First-principles data

formula, space group, method, remark, result, expt.
pyrite-type MnTe2, -, DFT-PBE, -, volume 24.1 Å³/atom, volume 27.89 Å³/atom (diffraction)
β-UO3, P21, DFT-HSE06, -, calculated E_gap 3.36 eV, band gap 2.17 eV (experimental value quoted from Idriss)
YbIn3, Pm-3m, MS2, -, compressional wave velocity v_p 3.36 km/s; transverse sound speed c_T 1.95 km/s; T_Debye 224 K, -
Ba4Ge3S9Cl2, P6_3, B3LYP, -, E_form -1.58 eV/atom, -
diaoyudaoite (NaAl11O17), -, HSE06+D3, -, lattice parameter a 5.556 Å; unit-cell edge length c 22.392 Å, "a = 5.596, c = 22.526 Å (diffraction)"
NbIr, P4/mmm, DFT (LDA), -, E_form -0.54 eV/atom, -
cubic SrF2, Fm-3m, vdW-DF3-opt2, without LO-TO splitting, highest optical phonon frequency at Γ 288 1/cm, "highest zone-centre phonon 383 cm⁻¹ (fluorite, 300 K)"
YB6, Pm-3m, vdW-DF2, -, aggregate shear modulus 78.9 GPa; E (polycrystalline average) 204 GPa; polycrystalline Poisson's ratio ν 0.294; single-crystal elastic constant C11 432 GPa; single-crystal elastic constant C12 31.6 GPa; single-crystal elastic constant C13 31.6 GPa, Young's modulus 383 GPa
Ir3Ge7-type Mo3Sb7, -, PBE0, -, volume 21.7 Å³/atom, -
calcite-type FeBO3, R-3c, BLYP, the highest polar mode's, Γ-point TO mode frequency 1123 1/cm, -
tenorite (CuO), -, SCAN, without LO-TO splitting, highest optical phonon frequency at Γ 646 1/cm, "highest zone-centre phonon 633.5 cm⁻¹ (monoclinic tenorite, powder, in situ Raman)"
Heusler Ni2TiAl, -, DFT-PBEsol, -, volume 12.4 Å³/atom, -